First-principles data

At the r2SCAN level, CoFeGd [Imma] shows a compression modulus of 104 GPa.

According to HSE06, Al$_{2}$Ga$_{2}$Ru$_{4}$Si$_{3}$ [Pcca] has a calculated E$_{g}$ of 0.79 eV.

According to r2SCAN, Sc$_{2}$O$_{3}$ [R$\bar{3}$c] (temperature: 300) has a max. principal κ$_{L}$ (300 K, BTE, r2SCAN) of 15.83 W/(m K), an average lattice thermal conductivity κ$_{L}$ at 300 K without isotope scattering (Boltzmann transport equation, r2SCAN) of 15.80 W/(m K), a 4-phonon to total scattering rate ratio for heat-carrying modes (phonon BTE, r2SCAN, 300 K) of 3.5 %, a κ-weighted median phonon MFP (r2SCAN, BTE, 300 K) of 51.6 nm, a BTE-calculated LTC along the a axis at 300 K using r2SCAN of 15.83 W/(m K) and a BTE-calculated b-direction phonon thermal conductivity κ$_{ph}$ at 300 K in r2SCAN of 15.83 W/(m K). Experiment gives Sc2O3 (Ia-3) a thermal conductivity of 18 W/(m K) (295 K).

According to r2SCAN's bands fitted to HSE06's (with spin-orbit coupling), Ge$_{2}$As$_{2}$Se [Cmc2$_{1}$] (temperature: 600, bands: hse06, carriers: electrons, doping: 19) has an E$_{g}$ of the adopted band structure in HSE06 with spin-orbit interaction of 0.66 eV.

At the r2SCAN level, L21 MnCo$_{2}$Si(110) shows an E$_{vac}$ − E$_{F}$ of 4.71 eV.

According to r2SCAN+rVV10, Ba3Ti3O6(BO3)2 [P-62m] has a V/N of 12.7 A^3/atom. Experiment gives Ba3Ti3O6(BO3)2 (P-62m) a volume of 13.03 Å³/atom (diffraction).

According to r2SCAN+rVV10, LaTlSe$_{2}$ [R$\bar{3}$m] has a magnetic moment of 0.00 μ_B/atom.

According to r2SCAN+rVV10, Al$_{2}$KGeAs(11$\bar{2}$0) [P3m1] has a surface energy σ of 0.65 J m⁻².

At the HSE06 level, Ta$_{6}$Zr$_{2}$Hf$_{4}$O$_{27}$ [Amm2] shows a heat of formation of -3.24 eV per atom.

According to r2SCAN, GaS [Pnma] has a compression modulus of 26 GPa. Experiment gives GaS (P63/mmc) a bulk modulus of 37 GPa.

According to r2SCAN, the (0001) surface of CuTi3S6 [R-3] has a surface energy σ of 0.32 J m⁻².

At the HSE06 level, MgIn2N2 [R-3m] shows a hole density-of-states effective mass (HSE06) of 3.82 m0, a valence band complexity factor N$_{v}$*K* from HSE06 of 19.2, a HSE06 hole effective mass along the lightest direction of 0.20 m0, a largest eigenvalue of the HSE06 hole effective mass tensor of 3.94 m0, a smallest HSE06-calculated vertical energy distance from the hole band to the next band near the VB edge of 0.37 eV and an assured HSE06 complexity factor for holes of 19.2.

According to r2SCAN, Hf$_{3}$MgN$_{4}$ [Pm$\bar{3}$m] has a spin polarization of the current (negative for minority spin) of 0.00 %, a lowest intraband plasma frequency over all polarization directions of 6.72 eV, a max. eigenvalue of the ω$_{p}$ tensor of 6.72 eV, a product of bulk resistivity and electron mean free path of 12.7 10⁻¹⁶ Ω m², a (ρλ)_min (best transport axis) of 12.7 10⁻¹⁶ Ω m² and a product of bulk resistivity and mean free path along the least favourable axis of 12.7 10⁻¹⁶ Ω m².

According to r2SCAN, the (0001) surface of SnGeTe2 [R-3m] has an E$_{vac}$ − E$_{F}$ of 4.58 eV.

At the r2SCAN+rVV10 level, Ga$_{2}$AuNaTe$_{4}$ [I$\bar{4}$] shows a V/N of 31.4 A^3/atom.

According to HSE06, AuScS2 [R-3m] has a calculated E$_{g}$ of 2.21 eV.